{"compound": "SmCrO3", "space_group": "Pnma", "method": "PBE", "P-wave velocity [km/s]": 6.45, "shear sound velocity [km/s]": 3.51, "ΘD [K]": 515}
{"compound": "AlB2-type MnB2", "space_group": "P6/mmm", "method": "LAK", "P-wave velocity [km/s]": 8.91, "shear sound velocity [km/s]": 5.70, "ΘD [K]": 909, "expt.": "Debye temperature = 630 K (calorimetric, low temperature, acoustic modes only convention, low-temperature heat capacity)"}
{"compound": "diamond cubic Si", "space_group": "Fd-3m", "method": "vdW-DF2", "P-wave velocity [km/s]": 8.62, "shear sound velocity [km/s]": 5.39, "ΘD [K]": 636, "expt.": "longitudinal speed of sound = 8430 m/s, or 8.43 km/s, transverse speed of sound = 5.34 km/s, Debye temperature = 645 K (diamond, 300 K)"}
{"compound": "LaAu2Ge2", "space_group": "I4/mmm", "method": "r2SCAN", "P-wave velocity [km/s]": 3.73, "shear sound velocity [km/s]": 1.86, "ΘD [K]": 224}
{"compound": "Ti3SiC2", "space_group": "P6_3/mmc", "method": "revPBE", "P-wave velocity [km/s]": 9.00, "shear sound velocity [km/s]": 5.53, "ΘD [K]": 788, "expt.": "longitudinal speed of sound = 9.142 km/s (polycrystal, ultrasonic pulse-echo), transverse speed of sound = 5570 m/s (312 MAX phase), Debye temperature = 700 K"}
{"compound": "EuIr2Si2", "space_group": "I4/mmm", "method": "RPBE", "P-wave velocity [km/s]": 4.75, "shear sound velocity [km/s]": 2.88, "ΘD [K]": 363, "expt.": "Debye temperature = 270 K (single crystal, calorimetric, low-temperature specific heat)"}
{"compound": "EuO", "space_group": "Fm-3m", "method": "rVV10", "P-wave velocity [km/s]": 4.73, "shear sound velocity [km/s]": 2.75, "ΘD [K]": 357, "expt.": "Debye temperature = 350 K (single crystal, from elastic constants, from ultrasonic elastic constants at 78 K)"}
{"compound": "SmPd2Al3", "space_group": "P6/mmm", "method": "OFR2", "P-wave velocity [km/s]": 5.49, "shear sound velocity [km/s]": 3.07, "ΘD [K]": 391}
{"compound": "scheelite-type CaWO4", "method": "r2SCAN", "P-wave velocity [km/s]": 4.71, "shear sound velocity [km/s]": 2.50, "ΘD [K]": 351, "expt.": "longitudinal speed of sound = 4.616 km/s (tetragonal, 293 K, Hill average of measured adiabatic single-crystal elastic constants), transverse speed of sound = 2.472 km/s (tetragonal, 293 K, Hill average of single-crystal elastic constants), Debye temperature = 349.5 K (tetragonal, 293 K, from elastic constants, Hill average of single-crystal elastic constants)"}
{"compound": "YNiGe3", "space_group": "Cmmm", "method": "RPBE", "P-wave velocity [km/s]": 4.99, "shear sound velocity [km/s]": 2.91, "ΘD [K]": 359, "expt.": "Debye temperature = 236 K (from the heat capacity, on a single crystal)"}
{"compound": "rock-salt RbI", "space_group": "Fm-3m", "method": "PBEsol", "P-wave velocity [km/s]": 2.23, "shear sound velocity [km/s]": 1.21, "ΘD [K]": 103, "expt.": "longitudinal speed of sound = 2.231 km/s (NaCl structure, polycrystal, derived from elastic constants and density, VRH average), transverse speed of sound = 1.16 km/s (B1, polycrystal), Debye temperature = 103 K (from elastic constants)"}
{"compound": "chalcopyrite AgGaS2", "method": "optB86b-vdW", "P-wave velocity [km/s]": 4.37, "shear sound velocity [km/s]": 1.93, "ΘD [K]": 230, "expt.": "Debye temperature = 255 K (T → 0 K)"}
{"compound": "rock-salt AgCl", "space_group": "Fm-3m", "method": "r2SCAN+D3", "P-wave velocity [km/s]": 3.39, "shear sound velocity [km/s]": 1.23, "ΘD [K]": 145, "expt.": "longitudinal speed of sound = 3.114 km/s (rock salt, 295 K, Hill average of single-crystal elastic constants, ultrasonic pulse), transverse speed of sound = 1.206 km/s (rock salt, 300 K, Hill average of single-crystal constants, ultrasonic pulse), Debye temperature = 180 K (calorimetric, Debye fit near T = 0.3 theta)"}
{"compound": "α-Ta", "method": "PBEsol", "P-wave velocity [km/s]": 4.20, "shear sound velocity [km/s]": 2.01, "ΘD [K]": 258, "expt.": "longitudinal speed of sound = 4.19 km/s (polycrystal, ambient reference value in a shock-compression study), transverse speed of sound = 2.031 km/s (298 K, quasi-isotropic), Debye temperature = 245 K (bcc, calorimetric, approximate)"}
{"compound": "C15 RbBi2", "method": "MS2", "P-wave velocity [km/s]": 2.51, "shear sound velocity [km/s]": 1.20, "ΘD [K]": 122, "expt.": "Debye temperature = 127 K (single crystal, calorimetric, low-temperature specific heat)"}
{"compound": "CdCr2Se4 spinel", "method": "PBEsol", "P-wave velocity [km/s]": 4.35, "shear sound velocity [km/s]": 2.10, "ΘD [K]": 251, "expt.": "Debye temperature = 360 K (spinel, 90 K)"}
{"compound": "zinc blende BP", "method": "optB86b-vdW", "P-wave velocity [km/s]": 11.3, "shear sound velocity [km/s]": 7.39, "ΘD [K]": 1058, "expt.": "Debye temperature = 985 K"}
{"compound": "Ir3Ge7-type Mo3Sb7", "method": "BEEF-vdW", "P-wave velocity [km/s]": 4.53, "shear sound velocity [km/s]": 2.51, "ΘD [K]": 293, "expt.": "Debye temperature = 283 K (polycrystal, calorimetric, relaxation calorimetry)"}
{"compound": "cubic SrF2", "method": "rVV10", "P-wave velocity [km/s]": 5.27, "shear sound velocity [km/s]": 2.81, "ΘD [K]": 367, "expt.": "longitudinal speed of sound = 5.208 km/s (fluorite, 300 K, Hill average of single-crystal constants, ultrasonic pulse), transverse speed of sound = 2.92 km/s (fluorite), Debye temperature = 378 K (cubic, single crystal)"}
{"compound": "α-Ti", "method": "revPBE", "P-wave velocity [km/s]": 6.18, "shear sound velocity [km/s]": 3.27, "ΘD [K]": 417, "expt.": "longitudinal speed of sound = 6130 m/s, or 6.13 km/s (293 K), transverse speed of sound = 3.12 km/s, Debye temperature = 420 K (low-temperature value)"}
{"compound": "wurtzite InN", "space_group": "P63mc", "method": "revPBE", "P-wave velocity [km/s]": 5.32, "shear sound velocity [km/s]": 2.84, "ΘD [K]": 372, "expt.": "Debye temperature = 660 K (calorimetric, fit over narrow temperature range, heat capacity Debye fit)"}
{"compound": "ferroelectric LiTaO3", "space_group": "R3c", "method": "RPBE", "P-wave velocity [km/s]": 5.37, "shear sound velocity [km/s]": 3.19, "ΘD [K]": 470, "expt.": "longitudinal speed of sound = 6.19 km/s, transverse speed of sound = 3.6 km/s, Debye temperature = 504 K (from elastic constants, tantalum-rich crystal)"}
{"compound": "pyrochlore KOs2O6", "method": "PBE", "P-wave velocity [km/s]": 6.05, "shear sound velocity [km/s]": 3.53, "ΘD [K]": 475, "expt.": "Debye temperature = 280 K (β-pyrochlore)"}
{"compound": "naquite (FeSi)", "method": "RPBE", "P-wave velocity [km/s]": 7.92, "shear sound velocity [km/s]": 4.69, "ΘD [K]": 690, "expt.": "Debye temperature = 690 K (from elastic constants, ultrasonic elastic constants)"}